Computed values

r²SCAN run on tetragonal Cu₄Mg₅Pd [P4/mmm, tetragonal] finished: volume = 15.3 A^3/atom
r²SCAN run on AgTaMoO6 [P-31c] finished: volume = 13.0 A^3/atom
r2SCAN+rVV10 run on rhombohedral As₂Pb₃Te₆ [R-3m, rhombohedral] finished: volume = 31.1 A^3/atom
r²SCAN run on orthorhombic Er₃Pt [Pnma, orthorhombic] finished: volume = 26.4 A^3/atom
r²SCAN run on orthorhombic MnNiPdS₄ [Imma, orthorhombic] finished: volume = 16.7 A^3/atom
r2SCAN+U run on hexagonal FeO₃Sc [P6₃/mmc, hexagonal] finished: volume = 11.3 A^3/atom
r²SCAN run on monoclinic Ag₆ScY₂ [C2/m, monoclinic] finished: volume = 20.7 A^3/atom
r2SCAN+U+rVV10 run on MgMnI4 [C2/m] finished: volume = 34.1 A^3/atom
r²SCAN run on La2Ag [I4/mmm] finished: volume = 31.6 A^3/atom
r²SCAN run on orthorhombic BeNaS₃V [Cmcm, orthorhombic] finished: volume = 17.6 A^3/atom
r2SCAN+U run on rhombohedral Ba₂F₉FrNi₂ [R3m, rhombohedral] finished: volume = 15.3 A^3/atom
r²SCAN run on Zr2PdZn3 [Fmmm] finished: volume = 16.7 A^3/atom
r2SCAN+rVV10 run on orthorhombic FrRuS₂ [Immm, orthorhombic] finished: volume = 29.2 A^3/atom
r2SCAN+rVV10 run on Ac5Pu2S12 [C2/m] finished: volume = 29.4 A^3/atom
r²SCAN run on monoclinic ScSe₃Ti [C2/m, monoclinic] finished: volume = 22.7 A^3/atom
r²SCAN run on monoclinic K₃NdO₈V₂ [P2₁/m, monoclinic] finished: volume = 15.8 A^3/atom
r²SCAN run on orthorhombic Ge₄Sr₃Zn₄ [Immm, orthorhombic] finished: volume = 21.4 A^3/atom
r²SCAN run on orthorhombic Al₄CeNi [Cmcm, orthorhombic] finished: volume = 17.7 A^3/atom [observed: volume = 18.17 Å³/atom (diffraction)]
r²SCAN run on hexagonal Bi₂Hf₃IrZr₃ [P-62m, hexagonal] finished: volume = 22.3 A^3/atom
r2SCAN+rVV10 run on tetragonal AtBi₂Cs₅ [I4/mcm, tetragonal] finished: volume = 52.6 A^3/atom
r²SCAN run on orthorhombic AlMoV₂ [Ama2, orthorhombic] finished: volume = 14.2 A^3/atom
r2SCAN+U run on tetragonal Ba₂FeO₄ [I4/mmm, tetragonal] finished: volume = 15.1 A^3/atom
r²SCAN run on tetragonal CrMoNb₂ [P4/mmm, tetragonal] finished: volume = 15.9 A^3/atom
r²SCAN run on tetragonal Co₂Pt₃ [I4/mmm, tetragonal] finished: volume = 13.8 A^3/atom